Simulation summary

[r²SCANh] K3Na3Lu8O15 in P3m1: total magnetic moment per atom = 0.00 μB per atom
[r²SCAN+rVV10] NaNbCl6 in P312: total magnetic moment per atom = 0.00 μB per atom
[DFT (PBE)] CrTiSc2C4 in Immm, #71: compression modulus = 188 GPa
[r²SCAN+rVV10] Sc2ClF5 in Amm2, #38: compression modulus = 54 GPa
[r2SCAN meta-GGA] beta-CuSCN in P63mc, #186: density ρ = 2.98 g/cm³, energy relative to the most stable decomposition products = 286 meV per atom, cohesive energy per atom = 4.68 eV atom⁻¹ [lab value: CuSCN (phase not stated): density = 2.846 g/cm³]
[PBE with independent particles and HSE06's gap, at 589 nm] B-type Pm2O3, gap: HSE06, wavelength: 589, thickness: 500 (remark: 4f levels left out): index of refraction at λ = 589 nm (if hν is below the direct bandgap) = 2.09, birefringence Δn at 589 nm for a photon energy below the direct gap = 0.046
[r2SCAN meta-GGA] ZnNaP in P4/nmm, #129, gap: HSE06, wavelength: 589, thickness: 500: calculated Kane energy at the minimum direct band gap = 0.00 eV
[HSE06 under pressure (with r²SCAN+rVV10's cells and pressures)] CuRbCl2 in C2/c, #15: change in the lowest direct HSE06 energy gap per unit volumetric strain = -2.23 eV
[r2SCAN meta-GGA] Cr2MnN in C2221: shear modulus = 83 GPa, Young's modulus of elasticity = 186 GPa
[r2SCAN meta-GGA] IrSrBa2O6 in R-3, #148: volume = 15.7 Å³ per atom [lab value: IrSrBa2O6 (R-3m): volume = 15.63 Å³/atom (298 K, diffraction)]
[r²SCAN+D4] Te18Cl2 in C2: ΔH_f = -0.07 eV atom⁻¹
[r2SCAN meta-GGA] Zn2CaF6 in P42/mnm, #136: density ρ = 4.09 g/cm³, cohesive energy per atom = 4.25 eV atom⁻¹
[r2SCAN meta-GGA] Os5Hf3Sc4 in P3m1, #156: ΔH_f = -0.55 eV atom⁻¹
[r²SCAN+rVV10] CdPt3O6 in Cmmm: compression modulus = 227 GPa
[r²SCAN+rVV10] Sn3Cs4I2Br10 in Cm, #8: density ρ = 4.43 g/cm³, energy relative to the most stable decomposition products = 22 meV per atom, cohesive energy per atom = 2.98 eV atom⁻¹
[HSE06 hybrid DFT] ZnMgSi in F-43m, #216: calculated E_g = 0.00 eV
[r2SCAN meta-GGA] ZnNi4MgP2 in Pm, #6: compression modulus = 130 GPa
[r2SCAN meta-GGA] Ta2Nd3N6 in I4/mmm, #139: volume = 14.7 Å³ per atom
[DFT (PBE)] Nb2SiTe4 in Pbam, #55: volume = 31.5 Å³ per atom
[r²SCAN+rVV10] Tl2TiB2O6 in R-3m, #166: density ρ = 6.59 g/cm³, cohesive energy per atom = 5.93 eV atom⁻¹
[r2SCAN meta-GGA] FeWTiB2 in Cmmm, #65: largest atomic magnetic moment = 2.16 Bohr magnetons, spontaneous magnetization = 0.00 T, Fermi-level spin polarization magnitude = 0.0 %, min(E_non-FM) − E_FM = -32.7 meV per magnetic atom
[r2SCAN meta-GGA] delafossite CoCuO2 in R-3m, #166: ΔH_f = -1.11 eV atom⁻¹
[DFT (PBE)] TaV2Co3Sb3 in Imm2: volume = 17.0 Å³ per atom
[spin-polarised G0W0 from HSE06] Fe5O7 in Cm, #8: energy of the lowest unoccupied d state relative to the CBM (G0W0 on HSE06) = 0.00 eV
[r2SCAN meta-GGA] FrIBr in I4/mmm, #139: volume = 52.4 Å³ per atom
[r²SCAN+rVV10] FeMn2K2S4 in Ibam, #72: ΔH_f = -1.16 eV atom⁻¹
[r2SCAN meta-GGA] Co6MgGe6 in P6/mmm, #191: mismatch between the occupied parts of the Co d band and the palladium d band = 0.58 eV
[r2SCAN meta-GGA] YCsF3 in Pm-3m, #221: volume = 19.6 Å³ per atom
[r2SCAN meta-GGA] B3As in R3: volume = 10.9 Å³ per atom
[r2SCAN meta-GGA] Ni2GdS in Pnma, #62: total magnetic moment per atom = 1.90 μB per atom
[HSEsol] TlRbS in P63/mmc, #194: calculated E_g = 2.14 eV
[r2SCAN meta-GGA] Ca2PO3N in Pnma, #62: total magnetic moment per atom = 0.00 μB per atom